Computed values

r2SCAN gives tetragonal Ge2SrZn2 (I4/mmm) a cell parameter a of 4.388 angstrom and a lattice parameter c of 10.522 angstrom. In the lab, Ge2SrZn2 (I4/mmm) shows a = 4.37, c = 10.61 Å.

PBEsol predicts that wurtzite AlN with 16.7% B on the cation sublattice (stress-free, one quasi-random Al40B8N48 cell) (remark: not checked against measurements) has an a-axis lattice constant of 3.025 angstrom and a lattice constant c of 4.849 angstrom.